compound  symmetry  system  measured  theory  volume per atom [Å^3/atom]
TaNi3  Pmmn  -1.5% biaxial strain in the (001) plane  unstrained TaNi3 (Pmmn): volume = 12.34 Å³/atom (diffraction)  PET-OMAD-S (machine-learned potential)  11.7
Ge3 P1 Ta4  #166  -  -  PBEsol  17.1
Ti4S5Se2Te  P3m1  -  -  rev-vdW-DF2  20.7
delafossite YCuO2  #166  biaxial ε∥ = +1%, (0001) plane  -  HSE06  15.5
Mg2VO3  Immm  -  -  PBEsol  9.3
Ge1 P2 Zn1  #31  -  Ge1 P2 Zn1 (I-42d): volume = 20.05 Å³/atom (diffraction)  SevenNet-l3i5 (machine-learned potential)  20.7
Gd2Pd6In  P-3m1  +0.75% uniaxial strain along [0001]  -  HSE06  19.2
ordered Cs1.5Rb0.5O  #115  -  -  r²SCAN+rVV10  28.8
intermetallic AgNi2Sn4  #166  -  -  r2SCAN  19.9
ordered Cs1.5Rb0.5IrClBr5  #25  at p = 2 GPa  -  SevenNet-l3i5 (machine-learned potential)  31.1
W2C (tungsten carbide)  #62  -  -  GAM  12.2
Se3 Sn5 Te4 Zn2  #44  -  -  PET-OMAD-S (machine-learned potential)  26.5
intermetallic MoFeIr2  #123  ε_[001] = -1.2%, uniaxial  -  HSE06  13.2
intermetallic Ti2Ni4ZnAl  #164  -  -  r²SCAN-L  13.2
ZrGe2 (zirconium germanide)  #180  -  ZrGe2 (Cmcm): volume = 17.78 Å³/atom (diffraction)  r2SCAN  18.1
S1 Se4 Te1 W3  #8  at p = 2 GPa  -  optPBE-vdW  21.1